DFT results

GW (G0W0@PBE) run on rutile magnesium fluoride [P4₂/mnm, #136], P = 7.5 GPa finished: computed smallest direct gap = 11.93 eV [measured: MgF2 (P42/mnm) at ambient pressure: band gap = 12.4 eV (reflectance)]
DFT (LDA) run on cubic strontium fluoride finished: computed smallest direct gap = 7.017 eV
PBE+D3(BJ) run on Al₃GaSb₄ [P4̄3m, #215], (001) biaxial strain, ε = +2% finished: computed smallest direct gap = 0.538 eV
GFN1-xTB (tight binding) run on W₂SSe₃, 2D sheet, in-plane uniaxial ε = +3%, ⊥ shortest lattice translation finished: computed smallest direct gap = 1.870 eV
HSE06@PBE run on Sr2MgWO6 [I4/m], +1% uniaxial strain along [001] finished: computed smallest direct gap = 4.960 eV [measured: unstrained Sr2MgWO6 (I4/m): optical gap = 3.6 eV (onset of absorption, approximate)]
DFT-r2SCAN run on Sn₂GeSi₃N₈ [Pm, #6], uniaxial [001] strain of +1.2% finished: computed smallest direct gap = 2.292 eV
HSE06@PBE run on γ-gallium selenide, (0001) biaxial strain, ε = -1.2% finished: computed smallest direct gap = 2.026 eV [measured: unstrained GaSe (R3m): band gap = 2.01 eV (295 K, photoluminescence peak)]
DFT-PBE run on Ba₃ICl₅, 2D sheet, using the Pb₃ICl₅ cell parameters finished: computed smallest direct gap = 4.290 eV
MS2 run on Ga2AlBAs4 [Pm], -0.75% uniaxial strain along [100] finished: computed smallest direct gap = 1.012 eV
DFT (LDA) run on YScAlN₃ [P3m1, #156], (101̄0) biaxial strain, ε = -2.4% (remark: doubtful: the gap is so narrow that the bands may be crossed or inverted) finished: computed smallest direct gap = 1.238 eV
HSEsol run on Li₂BiSbO₆ [P4/m, #83] finished: computed smallest direct gap = 1.898 eV
HSE06@PBE run on CaGa₂P₂ [P6₃/mmc, #194], (0001) biaxial strain, ε = +1.6% finished: computed smallest direct gap = 0.955 eV
GW (G0W0@PBE) run on cubic perovskite potassium zinc fluoride, uniaxial [001] strain of -0.75% finished: computed smallest direct gap = 8.961 eV
HSE06@PBE run on In3P2As [P3m1] finished: computed smallest direct gap = 1.057 eV
DFT-PBEsol run on H₄MgCdO₄, 2D sheet, in-plane strain: +2%, biaxial finished: computed smallest direct gap = 2.650 eV
PBE+D3(BJ) run on Sn₄S₇Se [Pm, #6] finished: computed smallest direct gap = 0.872 eV
HSE06@PBE run on MgGe₂Sn₃O₆ [P4mm, #99] finished: computed smallest direct gap = 2.753 eV
DFT-r2SCAN run on InAlN₂ [Pmn2₁, #31], (001) biaxial strain, ε = +3% finished: computed smallest direct gap = 1.316 eV [measured: Al0.5In0.5N (alloy, wurtzite, P63mc): optical gap = 2.56 eV (film, sputtered on sapphire, degenerate n-type 10^20-10^21 cm-3, Burstein-Moss shifted)]
DFT-HSE06 run on Y3GaN4 [P3m1] finished: computed smallest direct gap = 2.181 eV
TASK run on MgCdSe₂ [P3m1, #156] finished: computed smallest direct gap = 2.874 eV
DFT (LDA) run on Cd2HgF6 [Immm] (remark: doubtful) finished: computed smallest direct gap = 1.735 eV
HSE06@PBE run on Sr₃CdPtO₆ [R3̄c, #167] finished: computed smallest direct gap = 3.657 eV
DFT-HSE06 run on Sc₂GeSb₂Se₇ [P3̄m1, #164], (0001) plane strained biaxially by +1.5%, remaining dimensions unchanged finished: computed smallest direct gap = 0.844 eV
DFT-HSE06 run on GaBN₂ [P6̄m2, #187] finished: computed smallest direct gap = 3.103 eV